Computed values

MgGe3S2Se2 (R-3m) by HSE06 → calculated smallest valence-to-conduction band gap at the same k-point 0.779 eV, harmonic average of the effective mass of holes over crystal directions 0.172 m_e
C20H8I2Mn2O8S2 (P-1) by DD-RSH-CAM+SOC → calculated smallest valence-to-conduction band gap at the same k-point 4.520 eV
rhombohedral elemental sulfur, (11-20) in-plane biaxial strain of -0.75% by rev-vdW-DF2 → calculated smallest valence-to-conduction band gap at the same k-point 1.921 eV
Cu3AuS2 (R32), +4.5% uniaxial deformation along [0001], cell otherwise fixed by LMBJ → calculated smallest valence-to-conduction band gap at the same k-point 1.688 eV
antimonyl iodide (SbOI) (P4/nmm) by r2SCAN+D3(BJ) → calculated smallest valence-to-conduction band gap at the same k-point 1.849 eV
MgPSe3 (R-3) by HSE06+D3(BJ) → calculated smallest valence-to-conduction band gap at the same k-point 3.040 eV
BaTa2Se2S4 (Cm) by r2SCAN0 → calculated smallest valence-to-conduction band gap at the same k-point 2.730 eV
Al2Se5 (C2/m), at 3 GPa by HSE06+D3 → calculated smallest valence-to-conduction band gap at the same k-point 2.361 eV
ZnCdSn4O6 (Pm) by HSE06 → calculated smallest valence-to-conduction band gap at the same k-point 1.964 eV
perovskite SrBiO3, sheared by +2.25% between the [100] and [010] axes by HSE06 → calculated smallest valence-to-conduction band gap at the same k-point 2.216 eV, strain energy 1.602 meV per atom, tangential stress 1.484 GPa
C26H34N4 (P-1), at 2 GPa by PBE0 → calculated smallest valence-to-conduction band gap at the same k-point 2.916 eV
moganite (SiO2) (C2/c), +1.6% biaxial strain in the (010) plane by HSE06 → calculated smallest valence-to-conduction band gap at the same k-point 7.853 eV [observed: unstrained SiO2 (P42/mnm): optical gap = 8.75 eV (single crystal, 290 K, optical absorption threshold)]
CaHfPb2O6 (P4mm), using the BaHfPb2O6 cell parameters by r2SCANh → calculated smallest valence-to-conduction band gap at the same k-point 2.780 eV
strontium aluminum niobate (Sr2AlNbO6) (P4/mmm), under uniaxial strain of +1% in the [001] direction by PBEsol → calculated smallest valence-to-conduction band gap at the same k-point 1.191 eV
AgCuAl2S4 (I-42m), (001) in-plane biaxial strain of +0.5% by r2SCAN → calculated smallest valence-to-conduction band gap at the same k-point 1.806 eV
Ca4Ti3O10 (I4/mmm), 20 GPa by HSE06 → calculated smallest valence-to-conduction band gap at the same k-point 3.937 eV
La2Pt2O7 (Fd-3m) by HSE06 → calculated smallest valence-to-conduction band gap at the same k-point 2.951 eV
TiSn2Se3S3 (R3), using the HfSn2Se3S3 cell parameters by rev-vdW-DF2 (remark: doubtful: the gap is so narrow that the bands may be crossed or inverted) → calculated smallest valence-to-conduction band gap at the same k-point 0.432 eV
krypton (Kr) (P63/mmc) by DD-RSH-CAM → calculated smallest valence-to-conduction band gap at the same k-point 12.58 eV [observed: Kr (solid, Fm-3m): band gap = 11.61 eV]
LiNbTe2 (P63/mmc) by WC → calculated smallest valence-to-conduction band gap at the same k-point 0.995 eV
Sb7PS12 (Pm) by B3LYP → calculated smallest valence-to-conduction band gap at the same k-point 2.101 eV
Cd3SSe2 (P3m1), under uniaxial strain of +2.4% in the [0001] direction by PBE0@PBE → calculated smallest valence-to-conduction band gap at the same k-point 2.072 eV
InAlS3 (R3c), (0001) in-plane biaxial strain of +1% by GW (G0W0 from PBE) → calculated smallest valence-to-conduction band gap at the same k-point 2.589 eV
C4Cl4S3 (P-1) by B3PW91 → calculated smallest valence-to-conduction band gap at the same k-point 3.655 eV
YF3 (P63/mmc), on the lattice of PuF3 by r2SCAN → calculated smallest valence-to-conduction band gap at the same k-point 7.710 eV
cristobalite-type germanium(IV) oxide (P41212) by GW (G0W0 from PBEsol) → calculated smallest valence-to-conduction band gap at the same k-point 6.007 eV [observed: GeO2 (rutile, P42/mnm): optical gap = 5.35 eV (direct-allowed transition)]
α-tetrathiafulvalene (C6H4S4) (P21/c) by HSE06+D3(BJ) → calculated smallest valence-to-conduction band gap at the same k-point 2.183 eV, harmonic average of the effective mass of holes over crystal directions 2.013 m_e
Al6PAs5 (R3) by PBE0 → calculated smallest valence-to-conduction band gap at the same k-point 3.296 eV, median photon energy hν for optical transitions 5.917 eV
Hf2SnS4Se2 (P3m1) by r2SCANh → calculated smallest valence-to-conduction band gap at the same k-point 2.200 eV, median photon energy hν for optical transitions 5.817 eV
TeF6 (Im-3m), at 6 GPa by r2SCAN+D3(BJ) → calculated smallest valence-to-conduction band gap at the same k-point 5.671 eV
α-CF4 (C2/c), at 4 GPa by mBEEF → calculated smallest valence-to-conduction band gap at the same k-point 11.13 eV
Al2SbAsS6Se2 (P1) by TPSSh → calculated smallest valence-to-conduction band gap at the same k-point 2.512 eV